First-principles data

[GGA-PBE] W3Ag (No. 10): average volume per atom = 16 Å³/atom
[PET-OMAD-S (machine-learned potential)] Hf2ZrTiO8 (No. 111), -0.5% biaxial strain in the (001) plane: average volume per atom = 11 Å³/atom
[PET-OMat-S (machine-learned potential)] Co6Pd (No. 164), -0.75% biaxial strain in the (0001) plane: average volume per atom = 11 Å³/atom
[MACE-MPA-0+D3(BJ) (machine-learned potential)] MoSSe (No. 187), +1% biaxial strain in the (0001) plane: average volume per atom = 19 Å³/atom
[GFN1-xTB (tight binding)] Si3GeSn2 (No. 44), -1.6% uniaxial strain along [001]: average volume per atom = 25 Å³/atom
[PET-OMAD-S (machine-learned potential)] In2GaAlN4 (No. 82): average volume per atom = 13 Å³/atom
[GGA-PBE] omeiite (OsAs2) (No. 58), +1.5% biaxial strain in the (010) plane: average volume per atom = 18 Å³/atom [expt.: unstrained OsAs2 (Pnnm): volume = 16.66 Å³/atom (298 K, diffraction)]
[PET-MAD-S 1.6 (machine-learned potential)] Ga2NAs (No. 156): average volume per atom = 17 Å³/atom
[EAM (force field)] NiCoAl (No. 216), -2.25% biaxial strain in the (001) plane: average volume per atom = 13 Å³/atom
[PET-OMAD-S (machine-learned potential)] Sn2ZrTiO6 (No. 123), at 12 GPa: average volume per atom = 12 Å³/atom
[SevenNet-l3i5 (machine-learned potential)] Mg3ZnO4 (Cm): average volume per atom = 12 Å³/atom
[GGA-PBE] Mg2CdZn2O5 (No. 160), +2% uniaxial strain along [11-20]: average volume per atom = 13 Å³/atom
[PET-MAD-S 1.6 (machine-learned potential)] Mg5ZnO6 (No. 12): average volume per atom = 9 Å³/atom
[PET-OMAD-S (machine-learned potential)] ordered Sn0.25Ge0.625Si0.125 (No. 6), +4.5% uniaxial strain along [100]: average volume per atom = 26 Å³/atom
[GGA-PBE] CdScGaC2 (No. 115): average volume per atom = 17 Å³/atom
[GFN1-xTB (tight binding)] ZrWS4 (No. 187), -1% biaxial strain in the (0001) plane (remark: doubtful: it relaxed to a cell whose proportions differ from the given one's by over 8%): average volume per atom = 19 Å³/atom
[PET-MAD-S 1.6 (machine-learned potential)] Li2CuN (No. 156), +3% uniaxial strain along [11-20]: average volume per atom = 11 Å³/atom
[rigid-ion Morse (force field)] monoclinic ZrO2 (No. 14): average volume per atom = 12 Å³/atom [expt.: volume = 11.73 Å³/atom (298 K, diffraction)]
[SevenNet-0 (machine-learned potential)] Fe4CoNi3 (No. 139), +3% uniaxial strain along [001]: average volume per atom = 11 Å³/atom
[GGA-PBEsol] CdZnSSe (No. 25), -1% biaxial strain in the (010) plane: average volume per atom = 23 Å³/atom
[MACE-MPA-0 (machine-learned potential)] AgCu7O4 (P2/m): average volume per atom = 14 Å³/atom
[SevenNet-0 (machine-learned potential)] Co3CuIn2 (P-6m2), at 12 GPa: average volume per atom = 13 Å³/atom
[r²SCAN] Ag2NiSn (No. 129): average volume per atom = 17 Å³/atom
[GGA-PBE] ordered In0.5Ga0.5P (No. 156), -1% uniaxial strain along [1-100]: average volume per atom = 23 Å³/atom
[GGA-PBE] InF3 (Pm-3m), -1% biaxial strain in the (110) plane: average volume per atom = 18 Å³/atom [expt.: unstrained InF3 (R-3c): volume = 15.19 Å³/atom (diffraction)]
[r²SCAN+rVV10] LaLuO3 (No. 156): average volume per atom = 14 Å³/atom
[optB86b-vdW] Zn2PbSn (No. 6), -2% biaxial strain in the (001) plane: average volume per atom = 22 Å³/atom
[GGA-PBEsol] ordered W0.5Mo0.5O3 (No. 103), +0.75% uniaxial strain along [001]: average volume per atom = 14 Å³/atom
[PET-OMat-S (machine-learned potential)] PbCdGeS4 (No. 82): average volume per atom = 30 Å³/atom
[GGA-PBE] FeCo4Ni3 (No. 115): average volume per atom = 11 Å³/atom
[optB88-vdW] KYF2I2 (No. 160): average volume per atom = 28 Å³/atom
[GGA-PBEsol] HfZrVN3 (No. 107): average volume per atom = 11 Å³/atom